According to r2SCAN meta-GGA, Hf substituting for Ti (next to 10 Si) in Ti4GeSi7 (space group C2) (25% Hf) has a DOS near E_F (about ±0.4 eV) of 0.330 states/eV per atom.
According to DFT (PBE), the (100) InGa2Bi3 surface (space group I-4m2) (9.3 Å thick) (remark: doubtful) has a DOS near E_F (about ±0.2 eV) of 0.063 states/eV per atom.
At the DFT (PBE) level, ordered NbAs0.5P0.5 (space group Imm2) (remark: doubtful) shows a DOS near E_F (about ±0.2 eV) of 0.176 states/eV per atom and an average Fermi velocity of 3.084 10⁵ m/s.
At the DFT (PBEsol) level, a neutral palladium-on-iron antisite (site 2 of 2) in Fe6PtPd (space group P4/mmm) (pure-element reservoirs, 32-atom supercell) shows an E_form of -0.24 eV.
According to rev-vdW-DF2, Hf4TiSnS12 (space group P-1) has a ΔH_mix relative to Hf2SnS6 (C2/m) and Hf2TiS6 (C2/m) of 13.95 meV atom⁻¹.
According to r2SCAN meta-GGA, a free-standing 2D crystal of CrSiTe3 (space group R-3) (thickness of 2 layers) has an electron affinity (EA) of 4.48 eV.
At the DFT (PBEsol) level, the (010) surface of Mn2PAs (space group Pmc21) (5.9 Å film) shows a surface energy σ of 2.25 J m⁻².
According to DFT (PBE), the (100) YCuCoP2 surface (space group I-4m2) (5.8 Å thick) has a work function φ of 4.15 eV.
At the r2SCAN+rVV10 level, the (11-20) MgRuN2 surface (space group R3m) (8.2 Å thick) (remark: doubtful: it includes the strain energy of another functional's geometry) shows a surface energy σ of 0.83 J m⁻².
According to PW91, a neutral tellurium-on-zinc antisite in ordered Mg0.5Zn0.5Te (space group P3m1) (pure-element reservoirs, 36-atom supercell) (remark: doubtful: it includes the strain energy of another functional's geometry) has an E_form of 2.64 eV.
According to LDA+U, BaSrZrTiO6 (space group Pmm2) (remark: doubtful: it includes the strain energy of another functional's geometry) has a ΔH_mix relative to Ba2ZrTiO6 (P4mm) and Sr2ZrTiO6 (P4mm) of 2.578 meV atom⁻¹.
According to rev-vdW-DF2, P substituting for Se (site 5 of 5) in Pt3SSe5 (space group Cm) (1 in 15) has a DOS near E_F (about ±0.4 eV) of 0.261 states/eV per atom.
At the DFT (PBEsol) level, rhombohedral KNbO3 (space group R3m) shows a unit-cell edge length a of 5.657 Å and a lattice constant c of 6.945 Å.
According to DFT (PBEsol), a neutral nickel vacancy (site 1 of 2) in Ni3Si (space group P4/mmm) (32-atom simulation cell, +2% equibiaxial strain parallel to (001)) has an average outward movement of the atoms coordinating the defect site of -0.033 Å and a largest displacement of a host atom of 0.065 Å.
According to DFT-LDA, the (001) MoAlB MAB phase surface (space group Cmcm) (7.7 Å thick) has a DOS near E_F (about ±0.2 eV) of 0.505 states/eV per atom.
At the DFT (PBE) level, PdAs2 (space group Pa-3) shows a DOS near E_F (about ±0.4 eV) of 0.275 states/eV per atom.
According to HSE06@PBE, the (110) SnS surface (space group Pnma) (7.5 Å thick) has a computed E_gap of 1.58 eV. Experiment gives bulk SnS (herzenbergite, Pnma) a band gap of 1.1 eV (indirect).
At the DFT (PBEsol) level, Ru2GaP (space group P21) shows an atomic volume of 13.5 Å3/atom.
At the DFT (PBEsol) level, the (100) surface of SnGeSi4 (space group Imm2) (8.1 Å film, hydrogen-capped) shows a computed smallest direct gap of 0.851 eV.
According to r2SCAN meta-GGA, the (11-20) LiBaBi surface (space group P-6m2) (12.1 Å thick) has an E_vac − E_VBM of 2.99 eV.
According to DFT (PBE), the (11-20) hexagonal MoP surface (9.6 Å thick) has a work function φ of 4.68 eV.
At the PET-OMAD-S (machine-learned potential) level, Ca2In (space group Pnma) shows an enthalpy of formation of -0.40 eV per atom.
At the optB86b-vdW level, the (100) surface of rutile (TiO2) (9.2 Å thick) shows an E_vac − E_VBM of 7.87 eV. In the lab, TiO2 (P42/mnm) shows an ionisation energy of 8 eV ((110) face).
At the DFT (PBE) level, FeNiSi4 (space group R-3m) shows an atomic volume of 13.2 Å3/atom.
According to r2SCAN+D3(BJ), a free-standing 2D crystal of ordered In0.5Ga0.5Se (space group P3m1) (thickness 1 layer) (remark: doubtful: it includes the strain energy of another functional's geometry) has an enthalpy of formation of -0.59 eV per atom.
At the r2SCAN meta-GGA level, a free-standing 2D crystal of orthorhombic GeS (space group Pnma) (thickness of 3 layers) shows an E_vac − E_VBM of 5.10 eV. Experimentally, GeS (orthorhombic layered, Pnma) has an ionisation energy of 5.74 eV (XPS).
At the HSE06 hybrid DFT level, K2TaNbO6 (space group I4mm) shows a computed E_gap of 3.19 eV. In experiments on KTa0.5Nb0.5O3 (alloy), the band gap is 3.6 eV.
According to r2SCAN+SOC, the (11-20) surface of Mg2Zn2S3Se (space group P3m1) (7.9 Å film) (remark: doubtful: it includes the strain energy of another functional's geometry) has a surface energy σ of 0.53 J m⁻².
According to HSE06 hybrid DFT, the (100) SnSi2Ge3 surface (space group I-4m2) (8.1 Å thick hydrogen-passivated film) has an E_vac − E_VBM of 4.76 eV.
At the MACE-MPA-0 (machine-learned potential) level, gallium on the tin site in alpha-SnO (space group P4/nmm) (doped at 1 in 16, biaxially strained by -0.75% in the (001) plane) (remark: doubtful: it includes the strain energy of another functional's geometry) shows a substitution energy of 0.45 eV.
At the r2SCAN meta-GGA level, Al substituting for Si (next to 1 Ge and 3 Sn) in Si2GeSn (space group R3m) (1 in 14) shows a unit-cell edge length a of 4.082 Å, a lattice constant c of 20.28 Å, an average distance from the dopant site to its 4 nearest neighbors of 2.556 Å and a relative change in volume per atom of 0.533 %.
At the r2SCAN meta-GGA level, a neutral vanadium vacancy in V2AlC MAX phase (pure-element reservoirs, 32-atom supercell) shows an E_form of 3.83 eV.